Simulation summary

Crystal & Space group & experiment & Functional & Remark & Incompressibility [GPa] \\
\hline
LaYS3 & P3m1 & - & MACE-MPA-0+D3(BJ) (machine-learned potential) & - & 67 \\
cubic CrN & - & bulk modulus 257 GPa (powder, 300 K, synchrotron X-ray diffraction in a large-volume press) & PET-OMat-S (machine-learned potential) & not the ground state & 200 \\
CdAg & Pm-3m & - & r2SCAN+rVV10 & - & 96 \\
orthorhombic MnCoB2 & Amm2, #38 & - & SevenNet-l3i5 (machine-learned potential) & - & 304 \\
hexagonal MoSeTe & P-6m2, #187 & - & LDA & - & 50 \\
TiV4Mo & F-43m & - & PET-OMAD-S (machine-learned potential) & - & 177 \\
cubic AgTi3 & Pm-3m, #221 & - & PBE & - & 118 \\
BaLi9Co2 & P6/mmm & - & MACE-MPA-0 (machine-learned potential) & - & 18 \\
cubic Tl3Pr & Pm-3m, #221 & - & PBE & not the ground state & 41 \\
tetragonal Ga3As2Bi & I-4m2, #119 & - & PBE & - & 49 \\
tetragonal Ti2CuRu & P4/mmm, #123 & - & PBEsol & - & 181 \\
rhombohedral ordered Ge1.5Si1.5N4 & R-3m, #166 & - & PET-MAD-S 1.6 (machine-learned potential) & - & 280 \\
rhombohedral Ag6SiMoO8 & R3, #146 & - & PBE & - & 44 \\
cubic ordered Nb0.5Ta0.5 & Pm-3m, #221 & - & LDA & - & 206 \\
rhombohedral AsSb3Se2Te4 & R3m, #160 & - & PET-OMat-S+D3(BJ) (machine-learned potential) & - & 35 \\
orthorhombic Sn2CuAg & Pmma, #51 & - & SevenNet-l3i5 (machine-learned potential) & - & 63 \\
hexagonal GaGeN2 & P6_3/mmc, #194 & - & PET-OMat-S (machine-learned potential) & - & 131 \\
orthorhombic ZnCdBr2I2 & Pmm2, #25 & - & PBE+D3(BJ) & - & 15 \\
cubic ReTiPb2O6 & Fm-3m, #225 & - & MACE-MPA-0 (machine-learned potential) & - & 167 \\
orthorhombic NbTi3O8 & Immm, #71 & - & SevenNet-l3i5 (machine-learned potential) & - & 207 \\
zinc-blende MgSe & F-43m & MgSe (Fm-3m): bulk modulus 62.8 GPa (powder, energy-dispersive X-ray diffraction under pressure) & PBE & - & 44 \\
orthorhombic ordered Ge0.2Si0.8C & Imm2, #44 & - & PET-MAD-S 1.6 (machine-learned potential) & - & 201 \\
half-Heusler FeTaSb & - & - & PBEsol & - & 193 \\
tetragonal Rh2LuAs2 & P4/nmm, #129 & - & MACE-MPA-0 (machine-learned potential) & doubtful: it relaxed to a cell whose proportions differ from the given one's by over 8% & 122 \\